First-principles data

Crystal	Symmetry	System	Functional	Remark	E_form [eV per atom]	experiment
AlLaO7Si2	C2, #5	-	revTPSS	doubtful: it includes the strain energy of another functional's geometry	-3.02	-
CaO6PbZr2	Pmm2, #25	-	DFT (LDA)	-	-3.15	-
Mo2NbS8Ti	P3m1, #156	-	DFT (LDA)	doubtful: it includes the strain energy of another functional's geometry	-1.17	-
IrO5W	Amm2, #38	-	DFT-PBEsol	-	-1.44	-
Hg3Mg3Se2Te4	P3m1, #156	-	DFT (LDA)	doubtful: it includes the strain energy of another functional's geometry	-0.58	-
CoO4V	Cmmm, #65	-	vdW-DF-C09	-	-2.02	-
CoCu3	Cmmm, #65	-	DFT-PBE	doubtful: it includes the strain energy of another functional's geometry	0.13	-
cubic BaZrO3	Pm-3m	started as R3m	DFT (LDA)	-	-3.68	formation enthalpy -1780 kJ/mol (298 K, Barin's thermochemical tables)
CdIn4As4S	R3m	-	r²SCAN+D3(BJ)	doubtful: it includes the strain energy of another functional's geometry	-0.45	-
CdSeTe3Zn3	P4/mmm, #123	-	PW91	-	-0.21	-
GaTe	P63mc, #186	-	DFT (LDA)	doubtful: it includes the strain energy of another functional's geometry	-0.33	GaTe (C2/m): formation enthalpy -78.8 kJ/mol, or -0.40835 eV/atom (298 K, calorimetry)
As4LaRu4Y	C2/m, #12	-	MACE-MPA-0 (machine-learned potential)	-	-0.74	-
Hg4Mg2S3Te3	P3m1, #156	-	DFT-PBEsol	-	-0.48	-
AlFe2LaO6	R3, #146	-	DFT-PBEsol	-	-2.26	-
BGa2NiTa3	Fd-3m, #227	-	DFT-PBE	-	-0.47	-
SnPt3SSe7	Pm	-	DFT-PBE	doubtful: it includes the strain energy of another functional's geometry	-0.34	-